Calculated properties

intermetallic KPtIn6 (112) (P4/mmm); r2SCAN; electron work function 3.76 eV
Cu2InGaTe4 (I-4); r2SCAN; lattice thermal conductivity along the a axis at 300 K from the Boltzmann transport equation with r2SCAN 7.91 W/(m·K); phonon thermal conductivity along b at 300 K from r²SCAN Boltzmann transport calculations 7.91 W/(m·K); c-axis lattice thermal conductivity at 300 K from the Boltzmann transport equation with r2SCAN 7.64 W/(m·K); phonon mean free path at 50% cumulative lattice thermal conductivity at 300 K (BTE, r2SCAN) 146.0 nm; average lattice thermal conductivity κ_L at 300 K without isotope scattering (Boltzmann transport equation, r2SCAN) 7.93 W/(m·K); 4-phonon to total scattering rate ratio for heat-carrying modes (phonon BTE, r2SCAN, 300 K) 14.6 %
orthorhombic SiSe2; r2SCAN+rVV10; theoretical min. direct gap 2.22 eV
SnV6O12 (R-3); r2SCAN; ΔE_f -2.48 eV/atom
beta-Na2S2 (P63/mmc); r2SCAN+rVV10; theoretical energy band gap 1.58 eV
CuMgInTe3 (Cm); Boltzmann equation in the hybrid HSE06; wave-like tunneling fraction of κ_L at 300 K from the Boltzmann transport equation with HSE06 1.00 %; max-to-min anisotropy ratio of the phonon thermal conductivity at 300 K from HSE06 BTE calculations 1.44; phonon thermal conductivity κ_ph in the direction where it is lowest, from the Boltzmann equation with HSE06 at 300 K 4.80 W/(m·K); mean ratio of phonon linewidth to phonon frequency at 300 K from the Boltzmann equation with HSE06 force constants 1.60 %; κ_l,avg (HSE06, T = 300 K) 5.7 W/(m·K)
Ti3Si (titanium silicide) (P42/n), (231) facet; PBEsol; electron work function 4.01 eV
Mg2PbSiP4 (I-4); r2SCAN's bands fitted to HSE06's (with spin-orbit coupling); E_g of the adopted band structure in HSE06 with spin-orbit interaction 1.53 eV
MgAl2SiN4 (Pmn21); BSE on r2SCAN; linear dichroism at the N 1s absorption edge 1.11 Mb; redshift of the first nitrogen K-edge peak from the conduction band onset by the Bethe-Salpeter equation -0.4 eV
BaNi2P3 (barium nickel phosphide) (Cmcm); isotropic Eliashberg theory in r2SCAN; r2SCAN superconducting transition temperature from isotropic Eliashberg theory including any spin-orbit correction 0.0 K
ScAl7N8 (Cm), (001) surface; r2SCAN+rVV10; γ_surf 2.23 J/m²
beta-GeS2 (P21/c); r2SCAN+rVV10; modulus of rigidity 11 GPa; modulus of elasticity 27 GPa [expt.: GeS2 (amorphous): shear modulus = 6.06 GPa (glass, listed for glass transition range), Young's modulus = 20 GPa]
MgAg3Al (P21/c), (010) surface; r2SCAN; electron work function 4.11 eV
ZnTeO4 (011) (P21/c); r2SCAN+rVV10; γ_surf 1.16 J/m²
Ti3NiAl2O (Fd-3m); r2SCAN; modulus of rigidity 130 GPa; modulus of elasticity 311 GPa
chalcopyrite CuAlS2; r2SCAN; V/N 18.3 Å^3/atom [expt.: volume = 18.57 Å³/atom (diffraction)]